Calculated properties

Formula	Space group	Method	Remark	Heat of formation [eV per atom]	measured
Pb5Sb2OTe	P4/mmm	HSE06 hybrid DFT	-	-0.2	-
Ta₃VC₄	Pm3̄m	r2SCAN+rVV10	doubtful: it includes the strain energy of another functional's geometry	-0.7	-
Zr₂AgAl	P4/mmm	OFR2	-	-0.3	-
Hf₂N₂Se	Immm	r2SCAN meta-GGA	-	-1.9	-
Ti2SiGe	P2/m	r2SCAN meta-GGA	-	-0.5	-
Ca₂Mg₄PdPt₃	Amm2	PET-OMat-S (machine-learned potential)	-	-0.7	-
TiTaWMo	Pm	r2SCAN+rVV10	-	-0.1	-
Ti₃RhNi₂	P4/mmm	HSE06 hybrid DFT	-	-0.5	-
Rb₃K₃OSe₂	Fmm2	r2SCAN meta-GGA	-	-1.2	-
LaY2In	P4/mmm	HSE06 hybrid DFT	-	-0.3	-
MgSn₂Se₂Te	P3m1	optB86b-vdW	doubtful: it includes the strain energy of another functional's geometry	-0.6	-
Sc2TiN3	P-3m1	HSE06 hybrid DFT	doubtful: it includes the strain energy of another functional's geometry	-2.0	-
Ba₅SrS₂Se₄	C2/m	HSE06 hybrid DFT	-	-2.3	-
Rb₂ZrCl₄Br₂	I4/m	HSE06 hybrid DFT	-	-2.0	-
CuPd	P-6m2	PET-OMAD-S (machine-learned potential)	-	-0.1	CuPd (Pm-3m): formation enthalpy = -25.3 kJ/mol
ordered Cs₀.₅K₀.₅F	R3̄m	RPA@r2SCAN	-	-2.9	-
LiTiPtAl	F-43m	MS-B86bl	-	-0.9	-
Sc₆Bi₂SbS₃	C2/m	AM05	-	-1.3	-
In₄NP₃	P4̄m2	DFT (PBEsol)	-	-0.1	-
NaTe	P6₃/mmc	DFT (PBEsol)	-	-0.7	NaTe (phase not stated): formation enthalpy = -173.3 kJ/mol
TaTiMo₄	P3̄m1	AM05	doubtful: it includes the strain energy of another functional's geometry	-0.1	-
LaNi₄Sn	Cmmm	RPA@r2SCAN	doubtful: it includes the strain energy of another functional's geometry	-0.3	-
ordered K₀.₅Li₁.₅O	Pn3̄m	HSE06 hybrid DFT	-	-1.2	-
ordered Hf₀.₅Zr₀.₅N	P6₃/mmc	PBEsol+SOC	doubtful: it includes the strain energy of another functional's geometry	-2.0	-
HfPt2Au	I4/mmm	PET-MAD-S 1.6 (machine-learned potential)	-	-0.9	-
Be2Ta	P6/mmm	DFT (PBEsol)	-	-0.2	-
Fe₂CoSn₃	Cmmm	SevenNet-0 (machine-learned potential)	-	-0.1	-
Cu₆Si₂N	Fm3̄m	DFT (PBEsol)	-	0.2	-
Ti₄AgAl₃	Pmmm	r2SCAN meta-GGA	-	-0.3	-
Ti₃Nb₃Si₄	Amm2	AM05	doubtful: it includes the strain energy of another functional's geometry	-0.8	-
CaPd2Sb	R-3m	PET-OMAD-S (machine-learned potential)	-	-0.8	-
MgB₂C₂	Pnnm	OFR2	-	-0.2	-